Computed values

1. strontium calcium zirconium nitride SrCaZr2N4 in #99, fixed SrCaTi2N4 cell: DFT-r2SCAN (remark: without LO-TO splitting) highest optical phonon frequency at Γ 899 1/cm
2. sodium tantalum bismuth oxide Na2TaBiO6 in #146: DFT-r2SCAN (remark: without LO-TO splitting) highest optical phonon frequency at Γ 827 1/cm
3. SiSn in P63mc: DSH calculated bandgap 0.91 eV
4. cadmium iodide CdI2 in #166: RS-DDH+SOC calculated bandgap 3.13 eV; vs lab value: CdI2 (P63mc): band gap = 3.47 eV (an indirect gap, at an unstated temperature, from the absorption edge)